HSE06 predicts that CuScS2 (P3m1) has an E_g^HSE06 of 1.89 eV. Measurements on it find a band gap of 1.8 eV (optical absorption). HSE06 gives Y3BiO4I4 (Pmm2) an E_g^HSE06 of 3.87 eV.